Calculated properties

## TcSiP (C2/m)
r²SCAN results
calculated band gap Eg: 0.00 eV

## Li2PbS2 (P-3m1)
DD-r2SCANH with spin-orbit coupling results
calculated band gap Eg: 2.56 eV

## potassium azide (KN3) (C2/m)
evGW0 results
calculated band gap Eg: 8.06 eV

## LuCl3 (R-3)
HSE06+D3 results
calculated band gap Eg: 6.25 eV

## AuOBr (P21/c)
HSE results
calculated band gap Eg: 1.07 eV

## MgNiH3 (Pm-3m)
r²SCAN results
calculated band gap Eg: 0.00 eV

## Na2NiP2 (P21/c)
r²SCAN results
calculated band gap Eg: 0.00 eV

## In3AsSe2S (Cm)
HSE06+D3 results
calculated band gap Eg: 1.47 eV

## TaNbNF7 (P21)
HSE results
calculated band gap Eg: 2.88 eV

## tripotassium vanadate (K3VO4) (P213)
HSE results
calculated band gap Eg: 5.75 eV

## RbNaTe (Pnma)
HSE06+D3 results
calculated band gap Eg: 3.09 eV

## Li3MnCuAs2 (Pmm2)
HSE results
calculated band gap Eg: 1.52 eV

## KSbSe2 (C2/c)
r2SCAN+rVV10 results
calculated band gap Eg: 1.36 eV

## CaSnAsBr3 (P3m1)
HSE results
calculated band gap Eg: 2.01 eV

## antiperovskite La3AlN (Pm-3m)
r²SCAN results
calculated band gap Eg: 0.00 eV

## LiScIrAs (F-43m)
DFT-LDA results
calculated band gap Eg: 0.00 eV

## magnesium indium selenide (MgIn2Se4) (I-4)
r2SCAN+rVV10 results
calculated band gap Eg: 1.86 eV

## SrAg5 (P6/mmm)
GGA-PBE results
calculated band gap Eg: 0.00 eV

## Tl3PO4 (P63)
r2SCAN+rVV10 results
calculated band gap Eg: 2.79 eV

## tungsten(VI) dichloride dioxide (WO2Cl2) (Cc)
r2SCAN+D4 results
calculated band gap Eg: 2.49 eV
experiment: band gap 2.8 eV (UV-vis diffuse reflectance)

## LiAuSe (Fddd)
HSE results
calculated band gap Eg: 2.25 eV

## BaAl2TeBr6 (P1)
G0W0 with spin-orbit coupling results
calculated band gap Eg: 5.62 eV

## NaLi2As (P63/mmc), start: r²SCAN
GW (G0W0@r2SCAN) results
calculated band gap Eg: 2.00 eV

## alamosite (lead metasilicate)
HSE results
calculated band gap Eg: 4.24 eV